First-principles data

compound & space group & method & remark & magnetic moment [μ_B/atom] & experiment \\
\hline
LaCoNi4 & Cmmm & DFT (r2SCAN) & - & 0.5 & - \\
La6Ir2Cu & P-31m & DFT (r2SCAN) & - & 0.0 & - \\
Zr3Ir2Zn & Pmma & DFT (r2SCAN) & - & 0.0 & - \\
Al7C3N3 & P6_3mc & DFT (PBEsol) & - & 0.0 & - \\
Ca4Bi6O13 & Amm2 & DFT (r2SCAN) & - & 0.0 & - \\
Rb2Tl2PbO6 & C2/m & DFT (r2SCAN) & - & 0.0 & - \\
Ca6Ge2O & P2_1/c & DFT (r2SCAN) & - & 0.0 & - \\
Fe4CoSiB2 & I4/mcm & DFT (r2SCAN) & - & 1.3 & Fe4CoSiB2 (alloy, tetragonal Cr5B3 type, I4/mcm): saturation moment per atom = 0.905 μB (5 K, SQUID magnetometry) \\
YCuSe2 & P21/c & DFT (r2SCAN) & - & 0.0 & - \\
Pb15Zr16OsO48 & P1 & DFT (r2SCAN) & the magnetic order is undecided & 0.0 & - \\
KZr2Te4 & R-3m & r²SCAN+rVV10 & - & 0.0 & - \\
Gd5Ru2O12 & C2/m & DFT (r2SCAN) & - & 0.0 & - \\
ordered Cd0.8Zn0.2S & I-4 & r²SCAN+rVV10 & - & 0.0 & - \\
TiTcGa & I4mm & DFT (r2SCAN) & - & 0.0 & - \\
Sr4Ir6O19 & I23 & DFT (PBEsol) & - & 0.0 & - \\
Nb3AsTe3 & P6_3/m & DFT (PBEsol) & - & 0.0 & - \\
Ag2SiSe2S & Cmc2_1 & HSE06+D3 & - & 0.0 & - \\
Ir2BeGa & Fm-3m & MS2 & - & 0.0 & - \\
Pt15HgSi24 & P3m1 & DFT (r2SCAN) & - & 0.0 & - \\
BiZrO4 & P2/c & DFT (r2SCAN) & - & 0.0 & - \\
Cu20O8(NO4)(AsO4)7 & P1 & r²SCAN+U & - & 0.0 & - \\
Ba8Ca8La8Bi7AsO48 & C2/m & r²SCANh & - & 0.0 & - \\
NiPdPtGe & Fmmm & DFT (r2SCAN) & - & 0.0 & - \\
Ca24Ti3GeO32 & Pm-3m & r²SCANh & - & 0.0 & - \\
KAgSn3 & I4mm & DFT (r2SCAN) & - & 0.0 & - \\
Sc2S3 & Fddd & hybrid DFT (HSE06) & - & 0.0 & - \\
cadmium indium selenide & I-42m & r²SCAN+rVV10 & - & 0.0 & - \\
SrMg6In4 & P-6m2 & DFT (PBEsol) & - & 0.0 & - \\
Pr4SbTe3 & I4/mmm & r²SCAN+rVV10 & 4f moments left out & 0.0 & - \\
Mg3HgS4 & P-43m & DFT (r2SCAN) & - & 0.0 & - \\
KTaWO6 & Ima2 & DFT (r2SCAN) & - & 0.0 & - \\
Cu8ZrSi3S12 & P1 & B3LYP & - & 0.0 & - \\